Simulation summary

| Formula | Symmetry | Case | experiment | Theory | Remark | Result |
|---|---|---|---|---|---|---|
| Mg₂STe | R3m | - | - | PBEsol | - | density 3.140 g/cm³; avg. NN distance rNN 2.535 Å; lattice parameter a 4.256 Å; lattice parameter c 21.07 Å; avg. NN distance at the Mg site (4 neighbors) 2.624 Å |
| Be₂ZnF₆ | C222 | - | - | SevenNet-l3i5 (machine-learned potential) | - | mean atomic volume 15.4 Å³/atom |
| HgMgSeTe | P4/mmm | - | - | r2SCAN | - | N(E) within ~0.2 eV of EF 0.232 states/eV per atom; ⟨vF⟩ 7.717 10⁵ m/s |
| SnWS5 | C2 | +3% shear strain between [010] and [100] | - | PBEsol | doubtful: the cells may differ in a second way, such as a distortion that only some of them made, so their differences needn't come from the stated change | avg. NN distance rNN 2.289 Å; minimum distance from Sn to its nearest neighbors 2.398 Å; longest Sn bond length in the first coordination shell 2.458 Å |
| SnSiGe₂ | R3m | - | - | LAK | - | ΔHf 0.12 eV per atom |
| silicon-I | - | - | - | PBE | - | energy referenced to the white-tin (A5) structure -290.1 meV per atom |
| In₅Al₂GaS₈ | C2 | - | - | r2SCAN | - | mean first-shell distance ⟨R⟩ for the S site 2.479 Å |
| LiMgAuSn | F4̄3m | - | - | PET-OMat-S (machine-learned potential) | - | second-order elastic constant C11 55.21 GPa; second-order elastic constant C12 60.35 GPa; second-order elastic constant C44 32.66 GPa |
| anatase-type zirconia | - | +1% uniaxial strain along [001] | unstrained ZrO2 (monoclinic, P21/c): smallest direct gap 5.3 eV (electron energy loss spectroscopy) | PBEsol | - | calculated smallest direct gap 4.142 eV |
| GaAlAs2 | Pmc21 | - | - | PBEsol | - | lattice parameter a 4.005 Å; b-axis length 6.920 Å; lattice parameter c 6.583 Å; density 4.488 g/cm³; avg. NN distance rNN 2.451 Å; min. NN distance for Ga 2.449 Å |
| Na₂PtO₃ | Fddd | -3% biaxial strain in the (001) plane | - | r2SCAN | - | calculated band gap 1.77 eV |
| hexagonal close-packed rhodium | - | +0.8% uniaxial strain along [11-20] | unstrained Rh (cubic, Fm-3m): density 12.4 g/cm³ | PBE | - | lattice parameter c 4.375 Å; density 12.09 g/cm³; avg. NN distance rNN 2.695 Å; minimum distance from Rh to its nearest neighbors 2.695 Å; longest Rh bond length in the first coordination shell 2.746 Å; ⟨ε⊥⟩ -0.220 % |